crystal & space group & experiment & method & result \\
\hline
InMnO$_3$ & P-1 & InMnO3 (P63cm): ordered moment = 3.25 μB (for Mn, at 1.5 K, by neutron diffraction, on a powder) & r2SCAN+U & maximum integrated spin magnetization within an atomic sphere 3.33 μ_B \\
MoNbS$_4$ & P-6m2 & - & r2SCAN+rVV10 & maximum integrated spin magnetization within an atomic sphere 0.38 μ_B \\
MnO$_5$V$_2$ & Cmcm & - & r2SCAN+U & maximum integrated spin magnetization within an atomic sphere 3.94 μ_B \\
Bi$_2$Sn$_2$Sr$_5$ & Cmce & - & r2SCAN+rVV10 & maximum integrated spin magnetization within an atomic sphere 0.15 μ_B; energy by which the best altermagnetic configuration is favored over the best non-altermagnetic one -8.0 meV per magnetic atom \\
GeMnTa$_4$ & P4/mcc & - & DFT (r2SCAN) & maximum integrated spin magnetization within an atomic sphere 1.99 μ_B \\
SnTi$_4$Zn$_3$ & Pmma & - & DFT (r2SCAN) & maximum integrated spin magnetization within an atomic sphere 0.78 μ_B; energy by which the best altermagnetic configuration is favored over the best non-altermagnetic one -18 meV per magnetic atom \\
Tl2MnGaO6 & P1 & - & DFT (r2SCAN) & maximum integrated spin magnetization within an atomic sphere 3.23 μ_B \\
Br$_4$F$_2$Tl$_2$V & I4/mmm & - & r2SCAN+U+rVV10 & maximum integrated spin magnetization within an atomic sphere 0.74 μ_B \\
CsO$_4$PuTl & Imma & - & r2SCAN+U & maximum integrated spin magnetization within an atomic sphere 1.90 μ_B; energy by which the best altermagnetic configuration is favored over the best non-altermagnetic one -35 meV per magnetic atom \\
NiCo2AsO6 & R3 & - & r2SCAN+U & maximum integrated spin magnetization within an atomic sphere 2.56 μ_B \\
Au$_3$Mn$_2$ & C2/m & - & DFT (r2SCAN) & maximum integrated spin magnetization within an atomic sphere 4.19 μ_B \\
GaZn$_3$Zr$_3$ & Imm2 & - & DFT (r2SCAN) & maximum integrated spin magnetization within an atomic sphere 0.23 μ_B \\
FeLaNi & Imma & - & DFT (r2SCAN) & maximum integrated spin magnetization within an atomic sphere 2.74 μ_B; energy by which the best altermagnetic configuration is favored over the best non-altermagnetic one -275 meV per magnetic atom \\
CoF$_5$In & C2/c & - & r2SCAN+U & maximum integrated spin magnetization within an atomic sphere 2.63 μ_B; energy by which the best altermagnetic configuration is favored over the best non-altermagnetic one -0.2 meV per magnetic atom \\
CrLiO$_8$W$_2$ & C2/c & - & r2SCAN+U & maximum integrated spin magnetization within an atomic sphere 2.40 μ_B \\
Ca$_3$Cr$_2$O$_{12}$Si$_3$ garnet & - & - & r2SCAN+U & maximum integrated spin magnetization within an atomic sphere 2.46 μ_B; average spin splitting in the highest 1 eV of occupied states 0.002 eV; mean spin-splitting energy over the first 1 eV of the unoccupied bands 0.001 eV; energy by which the best altermagnetic configuration is favored over the best non-altermagnetic one 0.7 meV per magnetic atom \\